| Compound | Symmetry | Case | Theory | Result | measured |
|---|---|---|---|---|---|
| YLu3S8 | P1, No. 1 | in the unit cell of YSc3S8 | PBE0 | calculated E_g (direct) 3.597 eV | - |
| ordered Sc0.5Al0.5N | P-4m2, No. 115 | - | HSE | calculated E_g (direct) 4.194 eV | - |
| SrBi2Ga2O7 | R32, No. 155 | in the unit cell of SrBi2Al2O7 | DD-r2SCANH | calculated E_g (direct) 5.676 eV | - |
| ordered Ge0.375Si0.625 | I-42m, No. 121 | - | GW (G0W0 from r2SCAN) | calculated E_g (direct) 1.169 eV | - |
| K2CaSn2S4 | C2/m, No. 12 | (100) biaxial strain, ε = +3.6% | HSE | calculated E_g (direct) 1.639 eV | - |
| TlCuS | P4/nmm, No. 129 | - | HSE | calculated E_g (direct) 1.572 eV | - |
| Cs2NaInBr4 | P2/m, No. 10 | in the unit cell of Cs2NaInI4 | HSE | calculated E_g (direct) 4.087 eV | - |
| SnO2 | Pbca | - | GGA-PBEsol | calculated E_g (direct) 1.212 eV | SnO2 (P42/mnm): band gap 3.5 eV (approximate) |
| MgZrIrIn | F-43m, No. 216 | uniaxial [110] strain of +1.5% | GGA-PBEsol | calculated E_g (direct) 1.265 eV | - |
| HgGa4P4Te | R3m, No. 160 | - | HISS | calculated E_g (direct) 0.760 eV | - |
| Cd3ZnSe4 | P-43m | at 10 GPa | LDA | calculated E_g (direct) 0.728 eV | - |
| C3ClN | P21/m | - | r2SCAN+D3(BJ) | calculated E_g (direct) 4.085 eV | - |
| pyrite-type ZnO2 | - | - | GW (G0W0 from HSE06) | calculated E_g (direct) 5.735 eV | - |
| Ge5SSeTe3 | Cm, No. 8 | (001) biaxial strain, ε = -2% | r²SCAN | calculated E_g (direct) 0.827 eV | - |
| RaAgSF | P4/nmm, No. 129 | - | HISS | calculated E_g (direct) 2.726 eV; hole effective mass m_h* harmonically averaged over directions 0.817 m0; modulus of rigidity (Hill average) 25.48 GPa; Young's modulus (Voigt–Reuss–Hill average) 66.12 GPa; second-order elastic constant C11 98.25 GPa; second-order elastic constant C12 28.40 GPa | - |
| BaZrS3 | Cmmm | - | GGA-PBEsol | calculated E_g (direct) 0.453 eV | BaZrS3 (distorted perovskite, Pnma): band gap 1.7 eV (powder, photoluminescence and diffuse reflectance) |
| AgGaGeSe4 | I-4, No. 82 | +2.4% uniaxial deformation along [100], cell otherwise fixed | evGW0@r2SCAN | calculated E_g (direct) 2.375 eV | unstrained Ag0.5Ga0.5Ge0.5Se2 (alloy, I-42d): band gap 1.86 eV |
| RbHS | I4/m, No. 87 | in the unit cell of CsHS | GGA-PBEsol | calculated E_g (direct) 2.957 eV | - |
| AuSCl | P-1, No. 2 | - | HSE06+D3(BJ) | calculated E_g (direct) 1.405 eV | - |
| KGaO2 | I-42d, No. 122 | - | r²SCAN | calculated E_g (direct) 3.743 eV | - |
| Rb2SeO2F4 | I4/m, No. 87 | in the unit cell of Rb2TeO2F4 | GGA-PBEsol | calculated E_g (direct) 3.119 eV | - |
| BaSrLu2Se6 | Cm | on the lattice of BaSrSc2Se6 | r²SCAN | calculated E_g (direct) 2.339 eV | - |
| AgIrS2 | R-3m, No. 166 | - | LMBJ | calculated E_g (direct) 1.661 eV | - |
| SnS2 | R-3m | - | HISS | calculated E_g (direct) 2.549 eV | SnS2 (CdI2 type, P-3m1): smallest direct gap 2.88 eV (single crystal, forbidden direct transitions, optical absorption) |